{"compound": "orthorhombic yttrium titanium oxide Y2Ti3O9", "space_group": "Pnma", "method": "HSE06 hybrid DFT", "calculated least direct gap [eV]": 3.96, "calculated band gap with spin-orbit coupling [eV]": 3.93, "density [g/cm³]": 4.75, "energy above competing phases [meV/atom]": 54}
{"compound": "CdZn4Se5", "space_group": "I-4m2", "method": "HSE06 hybrid DFT", "calculated least direct gap [eV]": 2.16, "calculated band gap with spin-orbit coupling [eV]": 2.02, "lab value": "Cd0.2Zn0.8Se (alloy, zincblende, F-43m): band gap = 2.37 eV (film, 300 K, spectroscopic ellipsometry)"}